[r2SCAN] orthorhombic FeVNb [Imma], +2.4% biaxial strain in the (010) plane, other dimensions held (remark: doubtful): magnetic moment = 0.49 μB/atom
[PET-OMat-S (machine-learned potential)] tetragonal Al6PtNiRh4 [I4/mmm]: volume = 13.5 Å^3/atom
[PBEsol] orthorhombic GaNi4Y [Cmmm], on the lattice of YNi4Si: wavenumber of the lowest-lying optical phonon at the Brillouin zone centre (negative if imaginary) = 113.6 cm⁻¹
[PBEsol] rhombohedral Pb3Mg2S4Se [R3m]: average electron effective mass = 0.58 m_e
[r2SCAN] monoclinic NaHClBr [Cm], +0.75% biaxial strain in the (100) plane: lattice constant a = 7.550 Å, b lattice parameter = 4.427 Å, unit cell dimension c = 6.727 Å, crystal density = 2.249 g cm⁻³, mean distance to the closest neighbouring atom = 1.904 Å
[GAM] trigonal YAlO3 (yttrium orthoaluminate) [P3m1], -3% biaxial strain in the (0001) plane: total energy per atom referenced to zero strain = 24.25 meV/atom, ⟨σ∥⟩ (tension positive) = -9.927 GPa
[PBEsol] rhombohedral KHSe [R3m]: Debye temperature (elastic) = 164.7 K
[HSE06] orthorhombic BiCoS [Pmn2_1], +1.5% biaxial strain in the (010) plane (remark: doubtful): calculated VBM–CBM gap = 0.37 eV
[PBEsol] tetragonal Cd3BeSe4 [I-42m]: calculated minimum direct band gap = 1.045 eV
[PBEsol] hcp osmium: calculated VBM–CBM gap = 0.00 eV; vs expt.: band gap 0 eV (a metal, no gap)
[r2SCAN] orthorhombic Ga2BP3 [Cmc2_1], +0.75% uniaxial strain along [010]: maximum first-shell bond length around phosphorus = 2.054 Å, average lateral strain = -0.129 %
[r2SCAN+D3(BJ)-ATM] monoclinic TaCsOCl4 [C2]: volume = 26.2 Å^3/atom